Computed values

HgZn₃Cd₈S₂Se₁₀ (P1, triclinic) was studied in Stillinger-Weber (force field), where its cell volume per atom equals 25.9 Å³ per atom.

MoN (molybdenum mononitride) (P6₃/mmc, hexagonal) was studied in DFT-PBEsol, where its cell volume per atom equals 9.8 Å³ per atom. Measurements on MoN (P63mc) find a volume of 10.01 Å³/atom (diffraction).

Within PET-OMAD-S (machine-learned potential), Mg2Be4P3N (Cm) is found to have a cell volume per atom of 12.6 Å³ per atom.

CdMg₂O₃ (I4/mmm, tetragonal) was studied in PET-OMat-S+D3(BJ) (machine-learned potential), where its cell volume per atom equals 11.0 Å³ per atom.

hexagonal cadmium selenide was studied in MACE-MPA-0 (machine-learned potential), where its cell volume per atom equals 30.3 Å³ per atom. As measured, it has a volume of 28.05 Å³/atom (diffraction).

Ir₂MgSi (Fm-3m, cubic) was studied in DFT (r2SCAN), where its cell volume per atom equals 13.4 Å³ per atom.

L12 AuPd₃ was studied in DFT-PBEsol, where its cell volume per atom equals 15.1 Å³ per atom.

Within MACE-MPA-0 (machine-learned potential), Pd₄Se₃O (I-42m, tetragonal) is found to have a cell volume per atom of 19.1 Å³ per atom.

Within DFT-PBE, Zn₂HgCd₂Se₃S₂ (Cm, monoclinic) is found to have a cell volume per atom of 25.8 Å³ per atom.

Within DFT (LDA), ScTh (P4/mmm, tetragonal) is found to have a cell volume per atom of 26.3 Å³ per atom.

TiSn3S4Te4 (R3m) was studied in PET-OMat-S (machine-learned potential), where its cell volume per atom equals 28.9 Å³ per atom.

otavite (CdCO3) (R-3c) was studied in RPBE, where its cell volume per atom equals 12.5 Å³ per atom. When it is measured, the volume is 11.39 Å³/atom (diffraction).

Within rigid-ion Morse (force field), AlZnScO₄ (R3m, rhombohedral) is found to have a cell volume per atom of 10.7 Å³ per atom.

GeSi₃ (R3m, rhombohedral) was studied in PET-OMAD-S (machine-learned potential), where its cell volume per atom equals 20.6 Å³ per atom.

TiZrBa₂O₆ (P4/mmm, tetragonal) was studied in DFT-PBE, where its cell volume per atom equals 14.0 Å³ per atom.

Within PET-OMAD-S+D3(BJ) (machine-learned potential), monoclinic AlGaO₃ is found to have a cell volume per atom of 9.7 Å³ per atom.